Computed values

DFT (r2SCAN) predicts that Pb₂Si (Imm2) has a density of states within about 0.2 eV of the Fermi energy of 0.169 states/eV per atom.
DFT (PBEsol) predicts that Sc2HfO5 (Cmc21) (-3.6% uniaxial strain along [100], other dimensions held) has a mean distance to the closest neighbouring atom of 2.000 Å, a shortest O–neighbor distance in the first coordination shell of 1.968 Å and a maximum first-shell bond length around oxygen of 2.263 Å.
DFT (PBE) gives BaTi₃O₆ (P4/mmm) (at 12 gigapascals) (remark: doubtful: the run may have ended in a false, metastable or unconverged electronic or spin state) a density of states within about 0.2 eV of the Fermi energy of 0.486 states/eV per atom and a spin polarisation of the electronic states near the Fermi level of 70.10 %.
DFT (PBEsol) predicts that AlScTa₂O₈ (P2) (at 4 gigapascals) has a maximum first-shell bond length around aluminum of 1.972 Å and a ΔV/V0 of -1.892 %.
DFT (PBEsol) predicts that CoCuSi4 (R-3m) (+4.5% biaxial strain in the (0001) plane) has a cell parameter a of 4.026 Å, a lattice constant c of 18.21 Å, a mass per unit volume of 4.576 g/cm3, a mean distance to the closest neighbouring atom of 2.339 Å, a shortest Si–neighbor distance in the first coordination shell of 2.270 Å and a maximum first-shell bond length around silicon of 2.850 Å.
revTPSS predicts that Ba₂CaOsO₆ (Fm-3m) (+1% equibiaxial strain in (111)) (remark: not the ground state) has a total magnetic moment per atom of 0.20 Bohr magnetons per atom.
PET-OMat-S (machine-learned potential) gives VB (Fm-3m) (under uniaxial strain of -2.25% in the [110] direction) a total energy per atom referenced to zero strain of 4.419 meV/atom and a σ (uniaxial, tension positive) of -6.628 GPa.
HSEsol predicts that GeSc₂TiO₆ (R3) (+2% equibiaxial strain in (0001)) has a theoretical direct gap Eg,dir of 2.852 eV.
DFT (PBEsol) predicts that B2 NiAl (Pm-3m) (under uniaxial strain of +2% in the [111] direction) has an atomic volume of 11.9 Å3/atom. As measured, unstrained NiAl (Pm-3m) has a volume of 11.96 Å³/atom (diffraction).
DFT (r2SCAN) predicts that L12 AgPt₃ (under uniaxial strain of -3% in the [001] direction) has an atomic volume of 15.6 Å3/atom. As measured, unstrained AgPt3 (Pm-3m) has a volume of 14.83 Å³/atom (diffraction).
GW (G0W0@LDA) predicts that PbCdF₄ (P4/mmm) (under uniaxial strain of +3% in the [110] direction) has a theoretical direct gap Eg,dir of 5.781 eV.
PET-OMat-S (machine-learned potential) gives Ni₆Li₆Zn₂SnGe (Fmm2) (remark: without LO-TO splitting) a highest Γ-point phonon frequency of 523 cm⁻¹.